Calculated properties

formula; space group; system; theory; remark; result; measured
wurtzite indium nitride; No. 186; -; PBE; -; B0 121 GPa; bulk modulus 139 GPa (wurtzite, from measured elastic constants)
Na2PdC2; No. 164; (0001) plane strained biaxially by +2%; PBE; doubtful; hole effective mass (harmonic mean over directions) 0.789 m_e; -
SrLa2TiO6; No. 155; -; AM05; -; electron effective mass 1.04 m_e; -
wurtzite gallium nitride; -; -; SCAN; -; mean atomic volume 11.4 Å^3/atom; volume 11.52 Å³/atom (diffraction)
CuAgCl2; P4/mmm; on the lattice of NaAgCl2; PBEsol; doubtful; average DOS within approximately ±0.2 eV of the Fermi level 0.059 states/eV per atom; -
L10 AuCu; P4/mmm; +1% biaxial strain in the (001) plane; PET-OMat-S (machine-learned potential); doubtful: it relaxed to a cell whose proportions differ from the given one's by over 8%; lowest zone-centre optic mode frequency (negative when imaginary) 151.5 1/cm; -
SbBN2; No. 187; -; rVV10; -; heat of formation 1.44 eV per atom; -
Cd2SSe; P-4m2; -; PBEsol; without LO-TO splitting; highest-frequency Γ mode without LO–TO splitting 252 1/cm; -
Al2InGaSe6; R3; at 6 GPa; HSE06@PBE; -; calculated energy gap 1.42 eV; -
LiBiCr4O8; No. 44; -; PBEsol; -; largest on-site spin moment 2.308 Bohr magnetons; -
PbFCl-type SrFCl; -; ε_[100] = +1.5%, uniaxial; LDA; -; calculated minimum direct band gap 5.606 eV; -
ordered Ge0.25Si0.75O2; No. 10; (001) plane strained biaxially by +2%; rigid-ion Morse (force field); -; mean atomic volume 8.8 Å^3/atom; -
LiAg3H4F8; R-3m; at 1.5 GPa; PBEsol; -; electron effective mass 0.59 m_e; -
Pb2ZrSnO6; I4mm; +0.5% biaxial strain in the (001) plane; HSE03; -; calculated energy gap 3.48 eV; -
Ni2In-type MnNiGe; -; ε_[1-100] = +3%, uniaxial; PBEsol; -; magnetic moment per atom 0.99 μ_B/atom; -
CuAlW2O8; No. 3; keeping the CuGaW2O8 lattice; HSE06; -; calculated minimum direct band gap 1.577 eV; -
cubic zirconium carbide; -; +2.4% (110) biaxial strain, out-of-plane dimension fixed; PBEsol; -; "average DOS within approximately ±0.2 eV of the Fermi level 0.157 states/eV per atom; Fermi velocity averaged over the Fermi surface 5.394 10⁵ m/s; E_strain 24.91 meV per atom; direction-averaged in-plane stress σip (positive for tension) 12.55 GPa"; -
cinnabar-type CdTe; P3121; +1.5% biaxial strain in the (0001) plane; PBE+D3(BJ); -; mean atomic volume 30.9 Å^3/atom; unstrained CdTe (F-43m): volume 34.01 Å³/atom (diffraction)
BaPbZr2O6; No. 25; ε_[001] = +3%, uniaxial; LDA; -; mean atomic volume 14.3 Å^3/atom; -
TaC (tantalum carbide); No. 189; -; r²SCAN; doubtful: it includes the strain energy of another functional's geometry; heat of formation -0.22 eV per atom; TaC (Fm-3m): formation enthalpy -144.1 kJ/mol (298 K)
HfTlAlP2; No. 115; -; PBEsol; -; "average DOS within approximately ±0.2 eV of the Fermi level 0.747 states/eV per atom; elastic constant C11 40.36 GPa; elastic constant C12 47.76 GPa; elastic constant C13 17.73 GPa; elastic constant C33 47.50 GPa; elastic constant C44 -0.89 GPa"; -
VMoN2; No. 123; pressure: 3 GPa; revTPSS; -; "average DOS within approximately ±0.2 eV of the Fermi level 0.739 states/eV per atom; near-EF spin polarization 13.66 %"; -
LiZr2S4; No. 12; (100) plane strained biaxially by -2.4%; r²SCAN; -; "first-shell S bond distance (max.) 2.608 Å; strain along the (100) plane normal 1.141 %"; -
ordered SnS1.25Se0.75; No. 8; ε_[100] = -0.8%, uniaxial; MACE-MPA-0 (machine-learned potential); -; mean atomic volume 25.2 Å^3/atom; -
ordered W0.5Mo0.5Se2; -; 2D sheet; HSE06@PBE; -; ionisation energy 5.36 eV; -
MoPtSe2Te2; P3m1; -; LDA; doubtful: it includes the strain energy of another functional's geometry; heat of formation -0.23 eV per atom; -
MgHgV3O8; No. 186; -; PBE+U; -; mean atomic volume 12.2 Å^3/atom; -
BaFe2PbO6; P4/mmm; -; MS2; -; "average DOS within approximately ±0.2 eV of the Fermi level 0.204 states/eV per atom; near-EF spin polarization -15.92 %; largest on-site spin moment 3.121 Bohr magnetons"; -
LaNbO4; P-4m2; on the lattice of YNbO4; PBE; -; hole effective mass (harmonic mean over directions) 1.353 m_e; -
Ta2NbC3; No. 174; keeping the Ta2NbN3 lattice; PW91; -; average DOS within approximately ±0.2 eV of the Fermi level 0.710 states/eV per atom; -
Sc5InAlN7; No. 8; -; r²SCAN; -; hole effective mass (harmonic mean over directions) 0.619 m_e; -
ordered Hf0.25Zr0.75O2; No. 38; (001) plane strained biaxially by -1.5%; PBEsol; -; "E_strain 9.664 meV per atom; direction-averaged in-plane stress σip (positive for tension) -9.138 GPa"; -